DFT results

HSE06 run on Li4Ca4Si2S5 [P-3m1, No. 164] finished: calculated direct gap Eg^dir = 2.33 eV
r²SCAN run on Lu6Hf3N10 [C2/m] finished: calculated direct gap Eg^dir = 0.85 eV
r2SCANh run on tin telluride (SnTe) [I4/m, No. 87] finished: calculated direct gap Eg^dir = 1.30 eV, theoretical density = 5.66 g/cm³, formation energy with respect to competing phases = 36 meV atom⁻¹ [experiment: SnTe (Fm-3m): density = 6.15 g/cm³ (solid at the melting point); SnTe (NaCl type, Fm-3m): band gap = 0.18 eV (300 K)]
HSE06 run on lithium fluoride (LiF) [Pnma, No. 62] finished: calculated direct gap Eg^dir = 9.93 eV [experiment: LiF (rock-salt, Fm-3m): band gap = 14.0 eV (approximate)]
HSE06 run on actinium niobium oxide (AcNbO4) [I41/a, No. 88] finished: calculated direct gap Eg^dir = 6.06 eV, bandgap calculated with spin–orbit coupling (SOC) = 6.00 eV
r2SCAN+U run on MgTeO3 [Pnma, No. 62] finished: calculated direct gap Eg^dir = 4.01 eV
HSE06 run on CH [P-3m1, No. 164] finished: calculated direct gap Eg^dir = 4.82 eV
HSE06 run on CdSb2O6 [P-31m, No. 162] finished: calculated direct gap Eg^dir = 3.87 eV, bandgap calculated with spin–orbit coupling (SOC) = 3.56 eV [experiment: optical gap = 3.48 eV (at an unstated temperature, from a diffuse-reflectance Tauc plot, on a powder)]
HSE06 run on potassium copper oxide (KCuO) [I4/mmm, No. 139] finished: calculated direct gap Eg^dir = 2.87 eV, theoretical density = 3.27 g/cm³, formation energy with respect to competing phases = -62 meV atom⁻¹ [experiment: KCuO (KAgO type, I-4m2): density = 3.27 g/cm³ (directly measured density)]
HSE06 run on rubidium scandium oxide (RbScO2) [P63/mmc, No. 194] finished: calculated direct gap Eg^dir = 5.55 eV, bandgap calculated with spin–orbit coupling (SOC) = 5.08 eV, theoretical density = 4.61 g/cm³, formation energy with respect to competing phases = 15 meV atom⁻¹
HSE06 run on KNaC2 [Pnma] finished: calculated direct gap Eg^dir = 5.55 eV
HSE06 run on KBaCdPTe [Cmc21, No. 36] finished: calculated direct gap Eg^dir = 1.57 eV
HSE06 run on calcium tin telluride (CaSnTe2) [I41/amd, No. 141] finished: calculated direct gap Eg^dir = 1.14 eV, bandgap calculated with spin–orbit coupling (SOC) = 0.94 eV
r²SCAN run on magnesium manganese nitride (MgMnN2) [Pnma, No. 62] finished: calculated direct gap Eg^dir = 0.38 eV
HSE06 run on Ge3Si [P-4m2, No. 115] finished: calculated direct gap Eg^dir = 1.17 eV
HSE06 run on AgMo2(PO4)3 [C2/c, No. 15] finished: calculated direct gap Eg^dir = 1.69 eV
rev-vdW-DF2 run on cesium lithium oxide (CsLiO) [P4/nmm, No. 129] finished: calculated direct gap Eg^dir = 2.00 eV
HSE06 run on BaLaAlTiO6 [P4mm, No. 99] finished: calculated direct gap Eg^dir = 3.32 eV, bandgap calculated with spin–orbit coupling (SOC) = 3.20 eV
HSE06+D3 run on Cd5(OH)S4Cl [P21/m, No. 11] finished: calculated direct gap Eg^dir = 2.39 eV, bandgap calculated with spin–orbit coupling (SOC) = 2.38 eV, theoretical density = 4.73 g/cm³, formation energy with respect to competing phases = 36 meV atom⁻¹
HSE06 run on lanthanum tantalum vanadium oxide (La4Ta11VO36) [P1, No. 1] finished: calculated direct gap Eg^dir = 3.30 eV
HSE06 run on bismuth niobium oxide (BiNb3O10) [P-1, No. 2] finished: calculated direct gap Eg^dir = 2.46 eV
HSE06 run on francium praseodymium fluoride (FrPrF4) [Pnma, No. 62] (remark: 4f levels left out) finished: calculated direct gap Eg^dir = 8.34 eV
HSE06 run on SnCl4·3H2O [P21/c, No. 14] finished: calculated direct gap Eg^dir = 4.87 eV, bandgap calculated with spin–orbit coupling (SOC) = 4.86 eV
r²SCAN run on CaSiN2 [P212121, No. 19] finished: calculated direct gap Eg^dir = 3.77 eV [experiment: CaSiN2 (Pbca): optical gap = 4.5 eV (at an unstated temperature, by diffuse reflectance)]